Calculated properties

Crystal	Space group	System	Functional	Remark	Result	lab value
ordered W0.5Mo0.5Si2	Cmmm	-	r2SCAN meta-GGA	-	ΔE_f -0.4 eV per atom	-
HfTiGe2Si2	F222	C_i× defect, 36-atom host supercell, chemical potentials taken from the elemental phases	MACE-MPA-0 (machine-learned potential)	-	ΔE_f 1.4 eV	-
silicon disulfide (SiS2)	P2_1/c	freestanding sheet, 3-layer-thick film	HSE06 hybrid DFT	-	electron affinity χ 3.0 eV	-
t-lanthanum vanadate	-	(100) slab, thickness t = 7.5 Å	PET-MAD-S 1.6+D3(BJ) (machine-learned potential)	-	surface energy σ 0.7 J/m²	-
Sc2InGaO6	R3	Sn_Ga defect, 1 out of 4	GGA-PBEsol	doubtful: it includes the strain energy of another functional's geometry	substitution energy E_sub 2.1 eV	-
RbSmS2	R-3m	(11-20) slab, thickness t = 6.2 Å	GGA-PBEsol	-	D(E) averaged from about 0.2 eV below to about 0.2 eV above E_F 1.856 states/eV per atom; near-E_F spin polarization 100 %; maximum atom-resolved spin moment 5.260 μB	-
Fe3Co2	Fmmm	(010) slab, thickness t = 6.0 Å	GGA-PBEsol	doubtful	total magnetic moment per atom 2.3 μB per atom	-
ordered Sn0.125Si0.375Ge0.5	Pmm2	Sn_Ge× defect (next to 2 Si and 2 Sn), 32-atom host supercell, chemical potentials taken from the elemental phases	GGA-PBEsol	-	ΔE_f 0.4 eV	-
NaTl-type LiZn	-	(111) slab, thickness t = 3.5 Å	GGA-PBEsol	-	nearest-neighbor distance averaged over all atoms 2.626 angstrom; extent of the slab's atomic coordinates along the surface normal 2.774 angstrom; minimum atomic pair distance r_min 2.478 angstrom	-
TiNbRu2	Fm-3m	(110) slab, thickness t = 4.4 Å	DFT-LDA	-	work function 4.3 eV	-
Ni3Si	Pm-3m	Sn substituting for Si, 1 in 8	GGA-PBE	-	unit-cell edge length a 3.536 angstrom; doped-site bond distance d_avg, averaged over the 12 nearest neighbours 2.585 angstrom; change in cell volume per atom 2.682 %	-
HgZn4S3Se2	Cm	Se_S× defect (site 3 of 3), 30-atom host supercell, chemical potentials taken from the elemental phases	r2SCAN meta-GGA	doubtful: it includes the strain energy of another functional's geometry	ΔE_f 0.3 eV	-
wurtzite ZnS	P63mc	(11-20) surface, 5.7 Å film	DFT-LDA	-	VBM depth below vacuum 6.4 eV	ZnS (phase not stated): ionisation energy 7.5 eV
disilicon dinitride oxide (Si2N2O)	Cmc2_1	Cu_i× defect, 30-atom simulation cell	GGA-PBEsol	-	total spin moment m_s of the cell 0.925 μB; maximum atom-resolved spin moment 0.257 μB	-
Ta2NbSi6	C222	(001) slab, thickness t = 6.6 Å	GGA-PBEsol	-	surface energy σ 2.6 J/m²	-
rock-salt SnSb	Fm-3m	-	GGA-PBEsol	-	atomic volume 28 Å³ per atom	volume 28.79 Å³/atom (diffraction)
Ni8SnGeSi6	Amm2	-	MACE-MPA-0 (machine-learned potential)	doubtful: it relaxed to a cell whose proportions differ from the given one's by over 8%	ΔE_f -0.3 eV per atom	-
Fe2Ni3	-	(100)-oriented film, parent-cubic {211} orientation, thickness of about 7 Å, with replacement of the outermost nickel by cobalt	GGA-PBE	-	D(E) averaged from about 0.2 eV below to about 0.2 eV above E_F 1.077 states/eV per atom; near-E_F spin polarization -69.80 %; maximum atom-resolved spin moment 2.795 μB	-
TiCrSb2	P-3m1	-	GGA-PBEsol	-	total magnetic moment per atom 0.5 μB per atom	-
Ta2NbP3	Amm2	(010) slab, thickness t = 4.9 Å	GGA-PBEsol	doubtful: the cell's symmetry or starting geometry may have kept it from a lower structure	nearest-neighbor distance averaged over all atoms 2.491 angstrom; extent of the slab's atomic coordinates along the surface normal 3.915 angstrom; minimum atomic pair distance r_min 2.421 angstrom	-
ordered InTe0.5Se0.5	Cm	freestanding sheet, 2-layer-thick film	r²SCAN+D3(BJ)	-	electron effective mass m* 0.17 m₀	-
marcasite iron ditelluride	-	(001) slab, thickness t = 5.8 Å	GGA-PBE	doubtful	D(E) averaged from about 0.2 eV below to about 0.2 eV above E_F 1.249 states/eV per atom	-
BaReO3	Pm-3m	-	GGA-PBEsol	-	D(E) averaged from about 0.4 eV below to about 0.4 eV above E_F 0.570 states/eV per atom	-
HfTi7Si8	Pm	Nb substituting for Ti (site 7 of 7), 1 in 14	r²SCAN+D3(BJ)	-	D(E) averaged from about 0.4 eV below to about 0.4 eV above E_F 0.363 states/eV per atom	-